formula  space group  system  functional  remark  result  lab value
CaCu₂Sn₂  C2/m  -  SevenNet-0 (machine-learned potential)  -  volume per atom 21.6 Å3/atom  -
Ti2Pd2SiGe  P21/m  at 8 GPa  HSE06  -  calculated energy band gap 0.00 eV  -
TaNbSi₃C₅  P3m1  +1% uniaxial strain along [1-100]  GGA-PBEsol  -  density of states within about 0.2 eV of the Fermi energy 0.338 states/eV per atom; strain energy 1.222 meV per atom; tension-positive uniaxial stress 3.455 GPa  -
UCuP₂  I4/mmm  -  HSE06  -  volume per atom 17.0 Å3/atom  -
UIr₂  Fd3̄m  -  WC  -  density of states within about 0.2 eV of the Fermi energy 1.588 states/eV per atom; spin polarisation near the Fermi level 39.84 %; largest local magnetic moment (spin contribution) 1.151 μB  -
Cu₃AuZn  C2/c  -  r²SCAN  -  average distance from the Cu site to its 12 nearest neighbors 2.646 Å  -
GaAl₂As₃  P3m1  -  r²SCAN  -  K0 75 GPa  -
PdSnS₄  P2/m  -  rev-vdW-DF2  -  lattice parameter a 5.309 Å; b 3.646 Å; unit-cell edge length c 6.254 Å; ρ 4.848 g/cm^3; mean nearest-neighbor separation 2.444 Å; angle between the a and c axes of the conventional cell 90.87 degrees  -
C7H12Cl6N6O6  C2  at 1 GPa  r2SCAN+D4  -  volume per atom 11.0 Å3/atom  C7H12Cl6N6O6 (C2) at ambient pressure: volume = 12.30 Å³/atom (295 K, diffraction)
Al₃BP₄  R3m  -  PET-MAD-S 1.6 (machine-learned potential)  -  formation enthalpy -0.47 eV per atom  -
PtMo₂Se₂Te₄  P6̄m2  -2% biaxial strain in the (0001) plane  LDA  -  calculated energy band gap 0.00 eV  -
B₃N₂As  R32  -2.25% biaxial strain in the (0001) plane  rVV10  -  strain energy 16.00 meV per atom; average in-plane stress (σxx + σyy)/2 (tensile > 0) -8.887 GPa  -
ZnMn2TiO6  R3  +0.75% biaxial strain in the (0001) plane  r2SCAN+rVV10  doubtful  electron effective mass m* 2.26 m₀  -
Ba₂Cu₂Cd₂Te₅  P1  at 0.5 GPa  HSE06  -  calculated minimum direct band gap 1.770 eV; hole eff. mass (directional harmonic avg.) 0.372 m₀  -
Y₃Co₇Ru₂  R3̄m  -  r²SCAN  -  net magnetic moment μ 1.07 μ_B/atom  -
MnSTe  F4̄3m  -  HSE06  -  K0 74 GPa  -
rhombohedral boron nitride  -  at 1.5 GPa  BEEF-vdW  -  calculated energy band gap 4.40 eV  BN (3-layer polytype, R3m) at ambient pressure: optical gap = 5.95 eV (8 K, micro-photoluminescence)
tin(II) selenide (SnSe)  Pm3̄m  -  HSE06  -  density of states within about 0.2 eV of the Fermi energy 0.368 states/eV per atom  -
Li₅PSe  P4/mmm  -  GGA-PBEsol  without LO-TO splitting  top zone-centre optical mode 461 cm⁻¹  -
rhenium hexafluoride (ReF₆)  R3̄  at 4 GPa  LDA  -  net magnetic moment μ 0.14 μ_B/atom  -
Sr₂MgH₆  P3̄m1  -1% uniaxial strain along [11-20]  HSE06  -  calculated energy band gap 3.71 eV  -
CuAl₂S₃I  Cm  +4.5% uniaxial strain along [100], other dimensions held  AM05  -  calculated minimum direct band gap 1.509 eV  -
L12 Pd₃Sn  -  -  r²SCAN  -  589 nm reflectivity 68.86 %; n at 589 nm 3.047; imaginary refractive index (589 nm) 4.771; imaginary refractive index (193 nm) 1.714  -
Cd₃Ga₃Si₂SbO₁₄  P321  -  LAK  doubtful: it includes the strain energy of another functional's geometry  formation enthalpy -2.20 eV per atom  -